DFT results

BiSbO3 in Pna21, -3% uniaxial strain along [100] by DFT (r2SCAN) → length of lattice vector a 5.375 Å, b lattice parameter 12.67 Å, c-axis lattice parameter 5.135 Å, mass density 7.191 g/cm3, mean nearest-neighbour (NN) spacing 2.017 Å, shortest bond length from Sb to its first coordination sphere 1.956 Å
CdZn2Se3 in Imm2, pressure: 1 GPa by DFT (r2SCAN) → length of lattice vector a 4.071 Å, b lattice parameter 12.27 Å, c-axis lattice parameter 5.814 Å, mass density 5.489 g/cm3, mean nearest-neighbour (NN) spacing 2.471 Å, shortest bond length from Se to its first coordination sphere 2.439 Å
ScInAl2N4 in C2/m by DFT (r2SCAN) → length of lattice vector a 10.20 Å, b lattice parameter 3.061 Å, c-axis lattice parameter 5.257 Å, mass density 5.537 g/cm3, mean nearest-neighbour (NN) spacing 2.109 Å, cell angle beta (conventional cell) 99.81 degrees
KGaPo2 in I4/mcm by hybrid DFT (HSE06) → length of lattice vector a 8.857 Å, c-axis lattice parameter 7.187 Å, mass density 6.206 g/cm3, mean nearest-neighbour (NN) spacing 2.964 Å
Ag2CdGeSe2Te2 in C2 by DFT (r2SCAN) → length of lattice vector a 13.77 Å, b lattice parameter 6.133 Å, c-axis lattice parameter 6.107 Å, mass density 5.794 g/cm3, mean nearest-neighbour (NN) spacing 2.549 Å, cell angle beta (conventional cell) 115.2 degrees
ordered Sc0.5Al0.5N in R3m, uniaxial strain ∥ [0001]: +3% by DFT (PBEsol) → length of lattice vector a 3.228 Å, c-axis lattice parameter 16.69 Å, mass density 3.307 g/cm3, mean nearest-neighbour (NN) spacing 1.966 Å, shortest bond length from N to its first coordination sphere 1.927 Å, maximum first-shell N–neighbour separation r_max 2.172 Å
chalcopyrite zinc tin nitride by hybrid DFT (HSE06) → length of lattice vector a 4.749 Å, c-axis lattice parameter 9.558 Å, mass density 6.536 g/cm3, mean nearest-neighbour (NN) spacing 2.060 Å, shortest bond length from Sn to its first coordination sphere 2.059 Å, maximum first-shell Sn–neighbour separation r_max 2.059 Å
Ti2PdNi3Al2 in P-4m2 by DFT (r2SCAN) → length of lattice vector a 4.198 Å, c-axis lattice parameter 5.970 Å, mass density 6.821 g/cm3, mean nearest-neighbour (NN) spacing 2.552 Å
Sr2Bi2O2Se3 in C2/m by hybrid DFT (HSE06) → length of lattice vector a 13.59 Å, b lattice parameter 4.094 Å, c-axis lattice parameter 9.610 Å, mass density 6.417 g/cm3, mean nearest-neighbour (NN) spacing 2.442 Å, cell angle beta (conventional cell) 123.4 degrees
CaMg2Sb2 in P-3m1 by DFT (r2SCAN) → length of lattice vector a 4.662 Å, c-axis lattice parameter 7.579 Å, mass density 3.868 g/cm3, mean nearest-neighbour (NN) spacing 2.933 Å, Ca–neighbour distance averaged over the 6 closest atoms 3.276 Å [lab value: a = 4.66, c = 7.58 Å (CaAl2Si2 type, trigonal, literature diffraction), density = 3.95 g/cm³ (Al2CaSi2 type, direct density measurement)]
C15b Laves phase CaMgNi4 by DFT (r2SCAN) → length of lattice vector a 6.937 Å, mass density 5.951 g/cm3, mean nearest-neighbour (NN) spacing 2.583 Å
wurtzite-derived Mg2PN3, uniaxial strain ∥ [001]: -0.5% by DFT (r2SCAN) → length of lattice vector a 9.733 Å, b lattice parameter 5.662 Å, c-axis lattice parameter 4.684 Å, mass density 3.129 g/cm3, mean nearest-neighbour (NN) spacing 1.780 Å, shortest bond length from P to its first coordination sphere 1.618 Å [lab value: Mg2PN3 (Cmc21): a = 9.759, b = 5.635, c = 4.743 Å (diffraction, on the paper's own axes)]
CdZn2TeSe2 in Cm by DFT (PBEsol) → length of lattice vector a 13.90 Å, b lattice parameter 4.183 Å, c-axis lattice parameter 5.945 Å, mass density 5.638 g/cm3, mean nearest-neighbour (NN) spacing 2.501 Å, Te–neighbour distance averaged over the 4 closest atoms 2.656 Å
Hf2GaC in P6_3/mmc by DFT (r2SCAN) → length of lattice vector a 3.280 Å, c-axis lattice parameter 13.91 Å, mass density 11.24 g/cm3, mean nearest-neighbour (NN) spacing 2.432 Å
PtCuTe4 in P2/m by DFT (r2SCAN) → length of lattice vector a 5.308 Å, b lattice parameter 3.993 Å, c-axis lattice parameter 7.136 Å, mass density 8.447 g/cm3, mean nearest-neighbour (NN) spacing 2.672 Å, Pt–neighbour distance averaged over the 6 closest atoms 2.701 Å
ZnAlSbTe in R3m, uniaxial strain ∥ [1-100]: -2% by DFT (r2SCAN) → length of lattice vector a 4.291 Å, c-axis lattice parameter 21.35 Å, mass density 4.933 g/cm3, mean nearest-neighbour (NN) spacing 2.631 Å, shortest bond length from Sb to its first coordination sphere 2.613 Å, maximum first-shell Sb–neighbour separation r_max 2.649 Å
ordered Hf0.2Ti0.8S2 in C2/m by r2SCAN+rVV10 → length of lattice vector a 21.32 Å, b lattice parameter 3.464 Å, c-axis lattice parameter 8.324 Å, mass density 3.834 g/cm3, mean nearest-neighbour (NN) spacing 2.426 Å, cell angle beta (conventional cell) 103.3 degrees
Ti2MoGe2Si4 in C222 by DFT (r2SCAN) → length of lattice vector a 4.754 Å, b lattice parameter 8.267 Å, c-axis lattice parameter 6.547 Å, mass density 5.799 g/cm3, mean nearest-neighbour (NN) spacing 2.547 Å
ScNi4Au in F-43m by DFT (r2SCAN) → length of lattice vector a 6.755 Å, mass density 10.27 g/cm3, mean nearest-neighbour (NN) spacing 2.521 Å [lab value: a = 6.828 Å (MgSnCu4 type, X-ray powder diffraction)]
glaserite-type K1.5Na0.5MoO4 in P-3m1 by DFT (r2SCAN) → length of lattice vector a 5.996 Å, c-axis lattice parameter 7.618 Å, mass density 3.221 g/cm3, mean nearest-neighbour (NN) spacing 2.000 Å, Mo–neighbour distance averaged over the 4 closest atoms 1.768 Å
ZnGa4P4S in R3m by DFT (r2SCAN) → length of lattice vector a 3.848 Å, c-axis lattice parameter 47.18 Å, mass density 4.120 g/cm3, mean nearest-neighbour (NN) spacing 2.337 Å, shortest bond length from S to its first coordination sphere 2.315 Å, maximum first-shell S–neighbour separation r_max 2.389 Å
chalcopyrite CuGaTe2 in I-42d by hybrid DFT (HSE06) → length of lattice vector a 6.063 Å, c-axis lattice parameter 12.03 Å, mass density 5.834 g/cm3, mean nearest-neighbour (NN) spacing 2.607 Å, Cu–neighbour distance averaged over the 4 closest atoms 2.595 Å [lab value: a = 6.013, c = 11.92 Å (chalcopyrite), density = 5.99 g/cm³ (chalcopyrite)]
ordered In0.6Al0.4As0.4Sb0.6 in R3m by DFT (r2SCAN) → length of lattice vector a 4.386 Å, c-axis lattice parameter 54.13 Å, mass density 5.046 g/cm3, mean nearest-neighbour (NN) spacing 2.653 Å
Rh3Si2 in C2/m by DFT (r2SCAN) → length of lattice vector a 6.869 Å, b lattice parameter 3.967 Å, c-axis lattice parameter 5.059 Å, mass density 8.792 g/cm3, mean nearest-neighbour (NN) spacing 2.403 Å, Rh–neighbour distance averaged over the 11 closest atoms 2.660 Å
TiPtS3Se in P3m1, biaxially strained by -1.6% in the (0001) plane by r2SCAN+D3(BJ) → length of lattice vector a 3.467 Å, c-axis lattice parameter 11.28 Å, mass density 5.915 g/cm3, mean nearest-neighbour (NN) spacing 2.419 Å, shortest bond length from Pt to its first coordination sphere 2.379 Å, maximum first-shell Pt–neighbour separation r_max 2.463 Å
ordered Mg0.5Cd0.25Zn0.25Te in Cm, uniaxial strain ∥ [010]: +1.5% by DFT (r2SCAN) → length of lattice vector a 16.71 Å, b lattice parameter 4.588 Å, c-axis lattice parameter 7.778 Å, mass density 4.634 g/cm3, mean nearest-neighbour (NN) spacing 2.735 Å, shortest bond length from Te to its first coordination sphere 2.672 Å
SrMg2P2 in P-3m1 by DFT (r2SCAN) → length of lattice vector a 4.298 Å, c-axis lattice parameter 7.257 Å, mass density 2.835 g/cm3, mean nearest-neighbour (NN) spacing 2.706 Å
W3MoRh2 in Fmm2 by DFT (r2SCAN) → length of lattice vector a 5.027 Å, b lattice parameter 8.646 Å, c-axis lattice parameter 8.658 Å, mass density 15.06 g/cm3, mean nearest-neighbour (NN) spacing 2.522 Å
InScAl3N5 in R3m by DFT (r2SCAN) → length of lattice vector a 3.242 Å, c-axis lattice parameter 40.21 Å, mass density 4.229 g/cm3, mean nearest-neighbour (NN) spacing 1.940 Å, shortest bond length from Sc to its first coordination sphere 2.030 Å, maximum first-shell Sc–neighbour separation r_max 2.134 Å
CsRbKSb in F-43m by DFT (r2SCAN) → length of lattice vector a 8.792 Å, mass density 3.706 g/cm3, mean nearest-neighbour (NN) spacing 3.807 Å
ordered Ga0.5Al0.5BN2 in Amm2, biaxially strained by -2.25% in the (001) plane by DFT (r2SCAN) → length of lattice vector a 2.749 Å, b lattice parameter 5.494 Å, c-axis lattice parameter 8.466 Å, mass density 4.528 g/cm3, mean nearest-neighbour (NN) spacing 1.677 Å, shortest bond length from Ga to its first coordination sphere 1.876 Å
ordered Ta0.5Nb0.5W3 in Cmmm by DFT (r2SCAN) → length of lattice vector a 6.390 Å, b lattice parameter 9.046 Å, c-axis lattice parameter 4.518 Å, mass density 17.51 g/cm3, mean nearest-neighbour (NN) spacing 2.765 Å